Crystal & Symmetry & Case & Theory & Remark & Result & measured \\
\hline
indium metal & I4/mmm & - & AM05 & - & DOS near E$_F$ (about ±0.2 eV) 0.447 states/eV per atom; mean Fermi velocity ⟨v$_F$⟩ 15.34 10⁵ m/s; isotropically averaged Drude plasma energy 10.74 eV; in-plane Drude plasma frequency 10.89 eV; c-axis Drude plasma frequency 10.44 eV; ρ$_{0λ}$ averaged over transport directions 7.000 10⁻¹⁶ Ω m² & plasma energy 10.9 eV (unrestricted Drude plus two-Lorentz fit) \\
AlB2-type scandium diboride & - & at 6 GPa & PBEsol & - & volume per atom 10 Å³ per atom & ScB2 (P6/mmm) at ambient pressure: volume 10.08 Å³/atom (diffraction) \\
cubic Laves phase Mg$_2$La & - & - & r2SCAN & - & DOS near E$_F$ (about ±0.2 eV) 0.788 states/eV per atom & - \\
gallium aluminum phosphide (GaAl$_2$P$_3$) & I$\bar{4}$m2 & +1.6% uniaxial strain along [001] & GW (G₀W₀@PBE) & doubtful: the k-mesh, or the interpolation on it, may be too coarse & calculated bandgap 2.2 eV & - \\
NbRuRhAl intermetallic & P4mm & - & PBEsol & - & volume per atom 14 Å³ per atom & - \\
rock-salt ScP & Fm-3m & - & PBEsol & - & B$_0$ 104 GPa & - \\
TaW$_3$ intermetallic & Cmmm & - & rev-vdW-DF2 & without LO-TO splitting & highest optical phonon frequency at Γ 210 cm^-1 & - \\
macedonite (lead(II) titanate) & - & -1% biaxial strain in the (001) plane & PBEsol & doubtful & unit-cell parameter c 4.409 Å & unstrained PbTiO3 (tetragonal, P4mm): a = 3.902, c = 4.147 Å \\
Mo & Im-3m & - & r2SCAN & - & electrical resistivity at 300 K 5 micro-ohm cm & resistivity 5 μΩ cm \\
V2MoB6 & R-3m & - & revPBE & doubtful: it includes the strain energy of another functional's geometry & formation energy per atom -0.6 eV/atom & - \\
Al$_2$GaPN$_2$ & Cm & - & PBE & - & volume per atom 14 Å³ per atom & - \\
AlB2-type TiB2 & P6/mmm & - & PBEsol & doubtful & electrical resistivity at 300 K 6 micro-ohm cm & resistivity 9 μΩ cm (298 K, probably sintered sample) \\
B2 LiMg & Pm-3m & - & r2SCAN & - & λ 0.316; mean free path l$_e$ of conduction electrons at 300 K 16.61 nm & - \\
potassium yttrium selenide (KYSe$_2$) & R$\bar{3}$m & on the lattice of KYS2 & r2SCAN & - & direction-averaged hole mass m$_h$ (harmonic mean) 0.434 m_0 & - \\
Al$_3$P$_2$Sb & I$\bar{4}$m2 & +1.6% biaxial strain in the (001) plane & PBEsol & - & frequency of the lowest Γ-point optical mode (negative values denote imaginary frequencies) 79.89 cm^-1 & - \\
CaAlSiH & P3m1 & -1% biaxial strain in the (0001) plane & revPBE+D3(BJ) & - & volume per atom 16 Å³ per atom & - \\